Calculated properties

Sr2HgO2Cl2 [C2/m]
functional: LDA
average volume per atom: 20.4 Å3/atom

zinc-blende ZnSe [F-43m], -1.5% uniaxial strain along [001]
functional: r²SCAN+D3(BJ)-ATM
average volume per atom: 22.4 Å3/atom
experiment: unstrained ZnSe (F-43m): volume 22.76 Å³/atom (diffraction)

Ga₂NiZr₆ [No. 189]
functional: HSE12s
average volume per atom: 20.0 Å3/atom

Ba₄CuPt₂Sb₄Zn [No. 44]
functional: r²SCAN+D3(BJ)-ATM
average volume per atom: 29.6 Å3/atom

HgLaSi [No. 109]
functional: r²SCAN
average volume per atom: 24.9 Å3/atom

Ga₂LaPt₂Sc [No. 164]
functional: r²SCAN
average volume per atom: 19.9 Å3/atom

ordered Hf₀.₅Ti₀.₅S₃ [No. 6]
functional: rVV10
average volume per atom: 20.1 Å3/atom

CdS₃Zn₂ [No. 9], at 8 GPa
functional: r²SCAN
average volume per atom: 19.5 Å3/atom

Mo₄Nb [No. 166]
functional: HSE06
average volume per atom: 15.8 Å3/atom

GeIn₂S [No. 122]
functional: optB88-vdW
average volume per atom: 29.3 Å3/atom

Ga2Al3PN4 [R3m]
functional: PBEsol+D3(BJ)
average volume per atom: 12.2 Å3/atom

Cd₃CoNi₂ [No. 123]
functional: HSE06
average volume per atom: 14.7 Å3/atom

C₃Ta₅Ti [No. 156]
functional: r²SCAN+D3(BJ)-ATM
average volume per atom: 13.6 Å3/atom

CoCuNi [No. 156]
functional: optB88-vdW
average volume per atom: 11.1 Å3/atom

La2RhAu [Amm2]
functional: r²SCAN
average volume per atom: 25.7 Å3/atom

AgSc₅Se₈ [No. 216]
functional: HSE06
average volume per atom: 25.4 Å3/atom

α-elemental tin
functional: SOGGA
average volume per atom: 34.5 Å3/atom
experiment: volume 34.19 Å³/atom (diffraction)

Ag₂PdY₃ [No. 164]
functional: r²SCAN+SOC
average volume per atom: 22.9 Å3/atom

Cd3ZnS2Te2 [R3m]
functional: r²SCAN
average volume per atom: 28.5 Å3/atom

FLaO₃Se [No. 2]
functional: r²SCAN
average volume per atom: 19.5 Å3/atom

antiperovskite OPbSr₃, +2% biaxial strain in the (110) plane
functional: AM05
average volume per atom: 27.9 Å3/atom
experiment: unstrained OPbSr3 (Pm-3m): volume 27.32 Å³/atom (diffraction)

Hg2Cd4TeSSe4 [Cm]
functional: r²SCAN
average volume per atom: 29.5 Å3/atom

Mo₃Rh [No. 194]
functional: PET-OMat-S (machine-learned potential)
average volume per atom: 15.4 Å3/atom

AsBePSn [No. 24]
functional: PET-MAD-S 1.6 (machine-learned potential)
average volume per atom: 21.1 Å3/atom